DFT results

In the lab, SnTe (Fm-3m) shows a volume of 31.55 Å³/atom (diffraction). DFT (PBEsol) gives rock-salt SnTe (space group Fm-3m) a volume of 31.1 Å³ per atom. Measurements on MnTe (NiAs type, P63/mmc) find an ordered moment of 5 μB (for Mn). DFT (PBEsol) predicts that NaCl-type manganese monotelluride (remark: not the ground state) has a density of states within about 0.2 eV of the Fermi level of 0.636 states/eV per atom, a mean Fermi velocity of 5.266 10⁵ m/s, a spin polarisation near the Fermi level of -18.69 % and a largest spin moment on one atom of 4.240 μB. SevenNet-0 (machine-learned potential) predicts that tetragonal HfRuMoN3 (space group I4mm) (pressure: 8 GPa) (remark: doubtful: it relaxed to a cell whose proportions differ from the given one's by over 8%) has a volume of 10.7 Å³ per atom. r2SCAN meta-GGA gives orthorhombic TaNbP2 (space group Pmm2) (Pmm2 configuration, 38% heteroatomic pairs) a formation energy of -1.06 eV per atom.